SevenNet-l3i5 (machine-learned potential) gives layered perovskite MgK<sub>2</sub>F<sub>4</sub> a lowest zone-centre optic mode frequency (negative when imaginary) of 107.0 cm^-1.
HSEsol gives trigonal strontium zinc phosphide (SrZn<sub>2</sub>P<sub>2</sub>) (P-3m1, trigonal) a theoretical band gap of 1.37 eV. In the lab, it shows an optical gap of 1.7 eV (an indirect gap, at an unstated temperature, from a diffuse-reflectance Tauc plot, on a powder).
HSE06@PBE gives hexagonal calcium selenide (CaSe) (P6<sub>3</sub>/mmc, hexagonal) a theoretical direct gap E<sub>g</sub>,dir of 3.406 eV. Experimentally, CaSe (phase not stated) has a smallest direct gap of 4.9 eV (2 K, at X).
GGA-PBEsol gives Li (Fm-3m) a volume of 20.2 Å³/atom. In the lab, Li (Fm-3m) shows a volume of 21.35 Å³/atom (diffraction).
r²SCAN gives hexagonal Ti (P6/mmm, hexagonal) (under biaxial strain of -0.5% in the (0001) plane) a volume of 16.9 Å³/atom. In the lab, unstrained Ti (P63/mmc) shows a volume of 17.66 Å³/atom (diffraction).
GGA-PBEsol predicts that ScInN2 (P3m1) (-2% biaxial strain in the (0001) plane) has an a-axis length of 3.463 angstrom, a c-axis lattice parameter of 5.593 angstrom, a density of 5.369 g/cm^3, an avg. NN distance r<sub>NN</sub> of 2.097 angstrom, a minimum first-shell coordination distance d<sub>min</sub> of Sc of 2.083 angstrom and a distance from scandium to the furthest atom in its first coordination sphere of 2.086 angstrom.
PET-OMAD-S (machine-learned potential) predicts that MgAgSb (F-43m) (at 6 GPa) has a G<sub>Hill</sub> of 20.79 GPa, a Young's modulus (Voigt–Reuss–Hill average) of 57.92 GPa, a C<sub>11</sub> of 103.0 GPa, a C<sub>12</sub> of 83.69 GPa, a C<sub>44</sub> of 34.48 GPa and a Poisson's ratio (Hill) of 0.393. Experimentally, MgAgSb (I-4c2) has a Young's modulus of 55 GPa (polycrystal, nanostructure, indentation).
HSE predicts that cubic sodium chloride (NaCl) (Fm-3m, cubic) (with the lattice vectors of NaBr) has a theoretical direct gap E<sub>g</sub>,dir of 5.840 eV. Measurements on unstrained NaCl (Fm-3m) find a band gap of 9.0 eV.
r²SCAN predicts that tetragonal TaVW<sub>2</sub> intermetallic (P4/mmm, tetragonal) has a C<sub>13</sub> of 194.0 GPa, a C<sub>33</sub> of 377.6 GPa, a C<sub>44</sub> of 57.32 GPa, a direction-averaged ω<sub>p</sub> of 7.691 eV, a basal-plane Drude plasma energy ħω_p of 7.688 eV and an unscreened plasma frequency along c of 7.696 eV.
BLYP gives hexagonal ordered Mo<sub>0.5</sub>W<sub>0.5</sub>C (P-6m2, hexagonal) a density of states N(E) averaged over approximately E<sub>F</sub> ± 0.2 eV of 0.190 states/eV per atom.
GGA-PBEsol gives monoclinic ordered W<sub>0.5</sub>Mo<sub>0.5</sub> (P2<sub>1</sub>/m, monoclinic) a volume of 15.5 Å³/atom.
GFN1-xTB (tight binding) gives hexagonal titanium selenide (TiSe) (P-6m2, hexagonal) (with the lattice vectors of TiS) a density of states N(E) averaged over approximately E<sub>F</sub> ± 0.2 eV of 2.045 states/eV per atom and a mean magnitude of the group velocity on the Fermi surface of 0.645 10⁵ m/s.
r²SCAN gives rock-salt ScAs (Fm-3m) a resistivity ρ at 300 K of 17.4 μΩ cm. Experimentally, ScAs (Fm-3m) has a resistivity of 219 μΩ cm (powder, 300 K, four-lead).
GW (G0W0@PBE) predicts that stishovite (SiO2) (P42/mnm) (-3.6% uniaxial strain along [110]) has a theoretical direct gap E<sub>g</sub>,dir of 8.426 eV. Measurements on unstrained SiO2 (P42/mnm) find an optical gap of 8.75 eV (single crystal, 290 K, optical absorption threshold).
PBE+rVV10L predicts that B11 TiAg (P4/nmm) (remark: doubtful) has a mean magnitude of the group velocity on the Fermi surface of 2.609 10⁵ m/s.
GGA-PBEsol gives γ-CuTi (under biaxial strain of +3% in the (001) plane) an out-of-plane strain ε<sub>⊥</sub> for the (001) orientation of -2.942 %.
GGA-PBEsol gives cubic potassium vanadium fluoride (KVF<sub>3</sub>) (Pm-3m, cubic) (with the lattice vectors of KMgF<sub>3</sub>) a lowest zone-centre optic mode frequency (negative when imaginary) of 114.4 cm^-1.
B3LYP gives galena (PbS) (Fm-3m, cubic) (under biaxial strain of +1.2% in the (001) plane) a theoretical band gap of 1.53 eV. In the lab, unstrained PbS (cubic, Fm-3m) shows a band gap of 0.41 eV (298 K).
PET-MAD-S 1.6 (machine-learned potential) gives rutile SnO<sub>2</sub> (P4<sub>2</sub>/mnm, tetragonal) (under 12 GPa pressure) a volume of 11.5 Å³/atom. Experiment gives SnO2 (P42/mnm) at ambient pressure a volume of 11.92 Å³/atom (diffraction).
GGA-PBEsol gives alpha-Zr<sub>2</sub>N<sub>2</sub>S (under biaxial strain of -1.5% in the (0001) plane) a theoretical direct gap E<sub>g</sub>,dir of 1.668 eV.
GW (G0W0@PBE) predicts that α-MgH2 (P42/mnm) has a theoretical direct gap E<sub>g</sub>,dir of 6.727 eV.
GGA-PBEsol gives orthorhombic hafnium tantalum silicide (HfTaSi) (Ima2, orthorhombic) an a-axis length of 5.106 angstrom, a cell parameter along the b axis of 6.299 angstrom, a c-axis lattice parameter of 6.288 angstrom, a density of 12.73 g/cm^3 and an avg. NN distance r<sub>NN</sub> of 2.638 angstrom.
GGA-PBE predicts that cubic potassium hydride (KH) (Fm-3m, cubic) has a G<sub>Hill</sub> of 10.62 GPa, a Young's modulus (Voigt–Reuss–Hill average) of 25.40 GPa, a C<sub>11</sub> of 28.69 GPa, a C<sub>12</sub> of 6.52 GPa and a C<sub>44</sub> of 10.32 GPa.
GGA-PBEsol predicts that tetragonal Ti<sub>2</sub>WRu<sub>3</sub> intermetallic (P4/mmm, tetragonal) (remark: without LO-TO splitting) has a top zone-centre optical mode of 330 cm^-1.